Computed values

GaAlNAs (space group #156), external pressure of 6 GPa / r²SCAN / V/N: 15.7 Å³/atom
KLiRbIrH6 (space group #216) / HSE06 / V/N: 14.3 Å³/atom
VGe2 (space group Fddd) / PET-OMAD-S (machine-learned potential) / V/N: 14.2 Å³/atom
In6PAs5 (space group #21) / PBEsol / V/N: 27.7 Å³/atom
ordered In0.5Ga0.5Se (space group #8) / LDA / V/N: 23.2 Å³/atom
Ti3MoNi2 (space group #123) / r²SCAN / V/N: 14.2 Å³/atom
KCaBr3 (space group #148) / HSE06 / V/N: 37.0 Å³/atom
KRbSr2Bi2 (space group #99) / PBEsol / V/N: 45.5 Å³/atom
MnAu2Ga (space group #225), under uniaxial strain of +2.4% in the [110] direction / HSE06 / V/N: 16.9 Å³/atom
MoIr3 (space group #194), (0001) biaxial strain, ε = -0.75% / r2SCAN-L / V/N: 14.5 Å³/atom [experiment: unstrained MoIr3 (P63/mmc): volume = 14.29 Å³/atom (diffraction)]
LiTi2As3 (space group #115) / LDA / V/N: 15.5 Å³/atom
Sc3Pd2Zn (space group #123) / HSE06 / V/N: 18.3 Å³/atom